First-principles data

Q: What does DFT (LDA) give for SbInSe2Te (R3m)?
A: The cell volume per atom is 26.3 Å³/atom.

Measurements on BaTiO3 (Amm2) find a volume of 12.87 Å³/atom (diffraction).
Task: estimate the DFT (PBE) result for orthorhombic perovskite BTO.
Answer: cell volume per atom 13.6 Å³/atom

Q: What does PBE+D4 give for the cadmium zinc chloride Cd2ZnCl6 (No. 164) (+1.5% uniaxial strain along [11-20]) (remark: doubtful)?
A: The hole effective mass mh* harmonically averaged over directions is 1.647 m₀.

Task: estimate the DFT (PBEsol) result for the hafnium tin oxide Hf3SnO8 (No. 38).
Answer: hole effective mass mh* harmonically averaged over directions 1.465 m₀

Q: What does DFT (PBEsol) give for rock-salt vanadium monocarbide (remark: without LO-TO splitting)?
A: The highest optical phonon frequency at Γ is 576 cm^-1.

Measurements on unstrained HgS (cinnabar, P3121) find a longitudinal speed of sound of 2.4 km/s and a transverse speed of sound of 1.27 km/s. Measurements on unstrained HgS (phase not stated) find a Debye temperature of 152 K (calorimetric, extrapolated to 0 K).
Task: estimate the DFT (PBE) result for β-mercuric sulfide (No. 216) (on the lattice of CdS).
Answer: longitudinal sound speed in the polycrystalline material 3.262 km s⁻¹, polycrystalline shear wave velocity 1.380 km s⁻¹ and ΘD (elastic) 156.5 K

Task: estimate the PET-MAD-S 1.6 (machine-learned potential) result for the ruthenium zirconium nitride Ru3ZrN4 (No. 12).
Answer: E_form -0.13 eV/atom

Task: estimate the DFT (PBE) result for intermetallic MoAg (No. 65).
Answer: lattice parameter a 3.374 Å, b 4.123 Å, unit cell dimension c 4.724 Å, ρ_calc 10.30 g/cc, mean NN distance 2.664 Å and shortest Mo–X distance (X any atom) 2.664 Å

Measurements on unstrained ZnS (cubic, F-43m) find a band gap of 3.8 eV (single crystal).
Q: What does DFT (PBE) give for cubic zinc sulphide (+1.5% uniaxial strain along [111])?
A: The calculated Eg (direct) is 2.141 eV.

Q: What does DFT (r2SCAN) give for CaGa2 (R-3m) (on the lattice of CaSi2)?
A: The D(E) averaged from about 0.2 eV below to about 0.2 eV above EF is 0.721 states/eV per atom and the average electron speed at the Fermi level is 5.747 10⁵ m/s.

Task: estimate the DFT (PBE) result for the copper gallium bismuth selenide Cu2GaBiSe4 (No. 82).
Answer: calculated Eg (direct) 1.042 eV

Task: estimate the DFT (LDA) result for CdBe3SSe3 (R3m).
Answer: ΘD (elastic) 359.8 K

Task: estimate the r2SCAN+D3(BJ)-ATM result for Ga2AlPAs2 (No. 156) (+1% biaxial strain in the (0001) plane) (remark: without LO-TO splitting).
Answer: highest optical phonon frequency at Γ 435 cm^-1

Task: estimate the DFT (PBE) result for PtPdSi (P-62m) (-1.5% biaxial strain in the (0001) plane, other dimensions held).
Answer: mean NN distance 2.431 Å, smallest first-neighbour distance of palladium 2.518 Å and distance from Pd to its farthest first-shell neighbor 2.880 Å

Task: estimate the DFT (PBE) result for WSiC2 (No. 186) (+1.5% biaxial strain in the (0001) plane).
Answer: lowest q = 0 optical phonon frequency ν_opt (minus sign if imaginary) 52.79 cm^-1

Task: estimate the PBE+D3 result for the silver copper aluminum sulfide AgCuAl2S4 (No. 82).
Answer: hole effective mass mh* harmonically averaged over directions 0.857 m₀

Task: estimate the DFT (LDA) result for aluminium phosphate (AlPO4) (No. 82) (-2.25% biaxial strain in the (001) plane, other dimensions held) (remark: without LO-TO splitting).
Answer: highest optical phonon frequency at Γ 1087 cm^-1

Task: estimate the GFN1-xTB (tight binding) result for the indium gallium aluminum phosphide InGaAl2P4 (No. 160) (+1.5% uniaxial strain along [0001], other dimensions held).
Answer: E_strain 2.089 meV/atom and uniaxial stress (tension positive) 1.940 GPa

Q: What does MACE-MPA-0 (machine-learned potential) give for Ag2GeO2 (No. 15)?
A: The Hill-averaged shear modulus GH is 15.99 GPa, the isotropic Young's modulus in the Voigt–Reuss–Hill (VRH) scheme is 43.43 GPa, the Poisson's ratio (Voigt–Reuss–Hill average) is 0.358, the longitudinal sound speed in the polycrystalline material is 3.333 km s⁻¹, the polycrystalline shear wave velocity is 1.568 km s⁻¹ and the ΘD (elastic) is 207.0 K.

Q: What does DFT (PBEsol) give for the tantalum titanium vanadium carbide Ta2TiVC4 (No. 10) (+3% biaxial strain in the (001) plane, other dimensions held)?
A: The mean NN distance is 2.195 Å, the smallest first-neighbour distance of carbon is 2.182 Å and the distance from C to its farthest first-shell neighbor is 2.238 Å.

Q: What does rev-vdW-DF2 give for SnSiN2O (Cc)?
A: The electron band mass is 0.40 m₀.

Q: What does DFT (LDA) give for CdZn2S3 (P3m1) (+2.4% biaxial strain in the (0001) plane)?
A: The cell volume per atom is 20.8 Å³/atom.

As measured, AlCu (C2/m) has a formation enthalpy of -9.5 kcal/mol (298 K).
Q: What does DFT (PBEsol) give for eta2-AlCu (C2/m) (started as P-1)?
A: The E_form is -0.23 eV/atom.

Q: What does MACE-MPA-0 (machine-learned potential) give for low quartz (silicon dioxide)?
A: The energy relative to the I4/mmm phase is -0.31 meV/atom.